Calculated properties

Formula	Symmetry	Case	Functional	Remark	Result	experiment
Pd₂CuSn	P2₁/m	-	PBE	-	density of states within about 0.2 eV of the Fermi level 0.347 states/eV per atom	-
ordered Zn₀.₅Cd₀.₅S₀.₂₅Se₀.₂₅Te₀.₅	Pmm2	-	SCAN	-	calculated band gap 0.8 eV	-
GeSi₂	Cm	+1% [010] uniaxial strain	Tersoff (force field)	-	energy relative to the unstrained cell 0.913 meV/atom; uniaxial stress, positive in tension 1.423 GPa	-
Zr₄CAs₄	I4/mmm	-	PBEsol	-	energy of formation -0.4 eV/atom	-
ordered Si₀.₅Ge₀.₅O₂	Cmmm	-	PBEsol+U	-	bulk modulus 269 GPa	-
Ga₂Se₂Te	-	2D sheet, lattice fixed to that of Sb₂Se₂Te	r²SCAN	doubtful	work function 5.7 eV	-
TiTaNb5N7	Cm	-	PBE	-	density of states within about 0.4 eV of the Fermi level 0.424 states/eV per atom	-
alpha-LiH₂N	-	pressurized to 2 GPa	GLLB-SC	-	mean electron mass 0.59 m_e	-
CsCl-type RuSi	Pm-3m	on the lattice of RuAl	MACE-MPA-0 (machine-learned potential)	without LO-TO splitting	top optical phonon 168 cm-1	-
ScBi2FeO6	R3	-	PBE	-	volume 14 Å³/atom	-
PbFCl-type CaFBr	P4/nmm	-	GW (G₀W₀@PBE)	-	calculated smallest direct gap 7.678 eV	-
Ag₂InTaO₅	P4mm	pressurized to 15 GPa	PBE	-	volume 13 Å³/atom	-
TiSnS₃Se	-	2D sheet, both in-plane lattice constants changed by +2%	PBE	doubtful	work function 6.2 eV	-
VNb₂GeSi₅	I4mm	pressurized to 3 GPa	LDA	-	density of states within about 0.2 eV of the Fermi level 0.337 states/eV per atom	-
hexagonal iron(II) sulfide	P6₃/mmc	lattice fixed to that of FeSe	PBE	-	net moment 1.5 μB/atom	-
GeSi₅	Imm2	-	PET-MAD-S 1.6 (machine-learned potential)	-	volume 21 Å³/atom	-
α-MnTe	P63/mmc	-	PBEsol	doubtful	density of states within about 0.2 eV of the Fermi level 0.350 states/eV per atom	-
TaVO₅	Pm	-	PW91	-	volume 13 Å³/atom	TaVO5 (Pnma): volume = 16.19 Å³/atom (diffraction)
AuLiSe	P4/mmm	-	PBEsol	without LO-TO splitting	top optical phonon 303 cm-1	-
CoHg3O4	Cm	-	r²SCAN	doubtful: it includes the strain energy of another functional's geometry	energy of formation -0.4 eV/atom	-
Li₂VTe₂	P-4m2	-	PBEsol	doubtful: it includes the strain energy of another functional's geometry	energy of formation -0.5 eV/atom	-
silicon diselenide (SiSe₂)	C2	-	PBEsol	-	hole mass (harmonic mean over directions) 1.178 m_e	-
Cr₂WVN₄	P3m1	-	MACE-MPA-0 (machine-learned potential)	-	elastic constant C44 97.04 GPa; Poisson's ratio (Hill average) 0.310; longitudinal speed of sound in a polycrystal 6.824 km/s; transverse speed of sound in a polycrystal 3.581 km/s; elastic Debye temperature 574.4 K	-
OsPb	P2₁3	-	r²SCAN	-	bulk modulus 144 GPa	-